MoReS$_{8}$W$_{2}$ (P$\bar{6}$m2, #187), under 0.5 GPa
functional: r²SCAN+D3(BJ)
volume: 18 Å³ per atom

ordered MoS$_{0.5}$Se$_{1.5}$ (P3m1, #156)
functional: PBE0
calculated band gap: 1.8 eV

KLaNb$_{2}$O$_{6}$ (P4/mmm, #123)
functional: r²SCAN
remark: doubtful: it includes the strain energy of another functional's geometry
formation energy: -3.0 eV per atom

AlAs$_{3}$Ga$_{2}$ (P3m1, #156), -1.5% isotropic strain within the (0001) plane
functional: GW (G₀W₀@PBE)
calculated band gap: 1.6 eV

SSeSn (P$\bar{3}$m1, #164)
functional: PBE0@PBE
calculated band gap: 1.9 eV
experiment: SSeSn (alloy, P-3m1): band gap 1.59 eV (nanostructure, diffuse reflectance)

Co$_{4}$ScTi (F$\bar{4}$3m, #216)
functional: PBE
remark: doubtful: it includes the strain energy of another functional's geometry
formation energy: -0.3 eV per atom

CN$_{4}$Nb$_{4}$Ti (C2/m, #12)
functional: PBEsol
formation energy: -1.3 eV per atom

Al$_{2}$InN$_{8}$Sc$_{4}$Y (Cm, #8)
functional: RPBE
electron effective mass: 0.37 electron masses